Computed values

indium gallium aluminum oxide (InGaAl₂O₆) (R3) was studied in HSE06@PBE, where its calculated direct band gap equals 4.771 eV.
Within DFT-HSE06, ZrSSe (P3m1) (-2.4% uniaxial strain along [11-20]) is found to have a calculated direct band gap of 1.741 eV.
rubidium nickel telluride (Rb₂NiTe₂) (Immm) (sheared by +3% between the [100] and [010] axes) was studied in DFT (LDA), where its calculated direct band gap equals 0.615 eV.
Within DFT-HSE06, Li₄TiO₄ (lithium orthotitanate) (Cmcm) is found to have a calculated direct band gap of 6.517 eV.
Experimentally, CaTiO3 (orthorhombic perovskite, Pnma) has a smallest direct gap of 3.5 eV (Gamma-Gamma, approximate). Within revPBE, cubic CaTiO3 (Pm-3m) is found to have a calculated direct band gap of 2.387 eV.
Ga7P4Sb3 (Cm) (Cm order with 52% unlike pairs) was studied in DFT-HSE06, where its calculated direct band gap equals 0.978 eV.
InOOH-type HScO₂ was studied in TPSS, where its calculated direct band gap equals 4.712 eV.
Within HSE06@PBE, Ga₂Al₂P₃As (Cm) (uniaxially strained by +1% along [001]) is found to have a calculated direct band gap of 1.891 eV.
Within HSE06@PBE, ordered Sn₀.₅Si₀.₅O₂ (Cmmm) (sheared by +5.4% between the [100] and [001] axes) is found to have a calculated direct band gap of 3.638 eV.
ordered GaSe₀.₅S₀.₅ (Pmn2₁) was studied in HSE06@PBE, where its calculated direct band gap equals 2.213 eV.
Within HSEsol, scandium indium gallium oxide (Sc₂InGaO₆) (P-6m2) is found to have a calculated direct band gap of 4.158 eV.
Within GW (G0W0 from PBE), Zr₂RhAuSn₂ intermetallic (R3m) is found to have a calculated direct band gap of 1.419 eV.
When unstrained MgTe (F-43m) is measured, the band gap is 3.6 eV. NiAs-type magnesium telluride (P6₃/mmc) ((10-10) plane strained biaxially by -2%) was studied in GW (G0W0 from PBE), where its calculated direct band gap equals 2.958 eV.
Within GW (G0W0 from PBE), GaAlPAs (Pmm2) (-2.4% [010] uniaxial strain, lateral dimensions fixed) is found to have a calculated direct band gap of 1.805 eV.
Sn₄PbSTe₄ (R3m) was studied in DFT-PBE, where its calculated direct band gap equals 0.240 eV.
In experiments on MgSiO3 (enstatite, Pbca) at ambient pressure, the band gap is 8.8 eV (300 K, normal-incidence specular reflectance). MgSiO3 (Cm) (at 2.5 GPa) was studied in HSE06@PBE, where its calculated direct band gap equals 3.835 eV.
LaTaO₂S₂ (R-3m) was studied in DFT-PBEsol, where its calculated direct band gap equals 0.637 eV.
HfZr3Se8 (P-4m2) (at 0.5 GPa) was studied in GFN1-xTB (tight binding), where its calculated direct band gap equals 0.509 eV.
Within HSE06@PBE, Ba2HgAl2O6 (R-3m) is found to have a calculated direct band gap of 2.531 eV.
Measurements on unstrained Ta2O5 (Amm2) find a band gap of 4.0 eV (powder, diffuse reflectance). Ta₂O₅ (tantala) (Cmmm) ((001) plane strained biaxially by -3%) was studied in HSE06@PBE, where its calculated direct band gap equals 4.448 eV.
Within DFT-r2SCAN, Hf₂GeSiO₈ (I-4m2) (in the Hf₂SnSiO₈ lattice) is found to have a calculated direct band gap of 4.747 eV.
Within GW (G0W0 from LDA), indium aluminum antimonide (InAl₂Sb₃) (P3m1) (P = 4.5 GPa) is found to have a calculated direct band gap of 1.298 eV.
Within GW (G0W0 from LDA), antifluorite potassium telluride ((110) plane strained biaxially by +1%) is found to have a calculated direct band gap of 3.463 eV.
In₂AlAs₂Sb (Imm2) was studied in DFT-r2SCAN, where its calculated direct band gap equals 0.399 eV.
Experiment gives MoO3 (orthorhombic alpha-MoO3, Pnma) a smallest direct gap of 3.2 eV (nanostructure, diffuse reflectance spectroscopy). Within RPBE, MoO3 (Pna21) (+0.75% shear strain between [001] and [010]) is found to have a calculated direct band gap of 1.430 eV.
SnHfSiO₆ (P2) (P = 3 GPa) was studied in DFT-PBEsol, where its calculated direct band gap equals 3.566 eV.
HfZrNi₂Sn₂ intermetallic (R3m) ((11-20) plane strained biaxially by +3%) was studied in rev-vdW-DF2, where its calculated direct band gap equals 0.588 eV.
As measured, Ga1.5Al0.5O3 (alloy, monoclinic beta, C2/m) has a band gap of 5.15 eV (film, XPS energy loss onset). Within DFT-PBEsol, ordered Ga₁.₅Al₀.₅O₃ (Cm) ((010) plane strained biaxially by -1.5%) is found to have a calculated direct band gap of 2.932 eV.
Within rSCAN, AuSi₂N₃ (Cmc2₁) ((100) plane strained biaxially by -1.2%) is found to have a calculated direct band gap of 1.961 eV.
Cs₂SnI₆ (cesium hexaiodostannate) (Fm-3m) ((001) plane strained biaxially by -1.5%) was studied in HSEsol, where its calculated direct band gap equals 0.476 eV.
Within mBJ, La₃Ge₂N₃O₄ (Immm) is found to have a calculated direct band gap of 1.722 eV.
Experiment gives Mg0.5Zn0.5O (alloy, P63mc) a band gap of 4.5 eV (film). Within HSE06@PBE, ordered Mg₀.₅Zn₀.₅O (R3m) (P = 6 GPa) is found to have a calculated direct band gap of 3.494 eV.